How well do first-principles methods describe C30H46 (P-1)?

Volume: calculated: r²SCAN+rVV10 7.62 Å³/atom | expt.: 7.95 Å³/atom (100 K, diffraction)